Computed values

ZnBe2O3 in Cc
functional: r2SCAN meta-GGA
volume: 8 Å³ per atom

ThCoGe2Si in I4mm
functional: r2SCAN meta-GGA
volume: 18 Å³ per atom

orthorhombic Lu2MgNiCd in Cmcm
functional: r2SCAN meta-GGA
volume: 22 Å³ per atom

orthorhombic Hf2Al5 in Cmcm
functional: r2SCAN meta-GGA
volume: 17 Å³ per atom

triclinic ordered Na1.2Li2.8SiO4 in P1
functional: r2SCAN meta-GGA
volume: 10 Å³ per atom

tetragonal La3Sn in I4/mmm
functional: DFT (PBE)
volume: 32 Å³ per atom
experiment: La3Sn (Pm-3m): volume 33.65 Å³/atom (diffraction)

hexagonal GdPdZn in P-62m
functional: r2SCAN meta-GGA
volume: 20 Å³ per atom

monoclinic Co2Al9 in P21/c
functional: r2SCAN meta-GGA
volume: 15 Å³ per atom

trigonal Na2TiCl6 in P-31m
functional: r2SCAN+rVV10
volume: 23 Å³ per atom

orthorhombic Be2P2O7 in Pmn21
functional: r2SCAN meta-GGA
volume: 12 Å³ per atom

cubic SnS in P213
functional: r2SCAN meta-GGA
volume: 28 Å³ per atom
experiment: SnS (Pnma): volume 24.54 Å³/atom (diffraction)

orthorhombic SmNi4Sb in Cmmm
functional: DFT (PBEsol)
volume: 15 Å³ per atom

hexagonal Cu3PS4 in P63mc
functional: r2SCAN+rVV10
volume: 17 Å³ per atom
experiment: Cu3PS4 (Pmn21): volume 17.52 Å³/atom (diffraction)

tetragonal Ca2ScNbSb2 in P-4m2
functional: r2SCAN+rVV10
volume: 25 Å³ per atom

trigonal CsNO2 in P3121
functional: r2SCAN meta-GGA
volume: 20 Å³ per atom

orthorhombic MgTeO4 in Cmmm
functional: r2SCAN+rVV10
volume: 11 Å³ per atom

glaserite-type K3YV2O8
functional: r2SCAN meta-GGA
volume: 16 Å³ per atom
experiment: volume 16.37 Å³/atom (293 K, diffraction)

rhombohedral Sc2BBr2 in R-3m
functional: rev-vdW-DF2
volume: 21 Å³ per atom

K5Na(IO3)6 in P3
functional: r2SCAN meta-GGA
volume: 18 Å³ per atom

Cs3Cu2I5 in Pnma
functional: r2SCAN+rVV10
volume: 41 Å³ per atom
experiment: volume 42.57 Å³/atom (diffraction)

tetragonal K2ZnGeS4 in I-4
functional: r2SCAN+rVV10
volume: 25 Å³ per atom

rhombohedral YAlO3 in R-3c
functional: r2SCAN meta-GGA
volume: 10 Å³ per atom
experiment: YAlO3 (P63/mmc): volume 12.34 Å³/atom (diffraction)

tetragonal CaMg2PdSi in I4/mmm
functional: r2SCAN meta-GGA
volume: 20 Å³ per atom

α-GeTe in R3m
functional: r2SCAN meta-GGA
volume: 28 Å³ per atom
experiment: GeTe (Fm-3m): volume 27.16 Å³/atom (diffraction)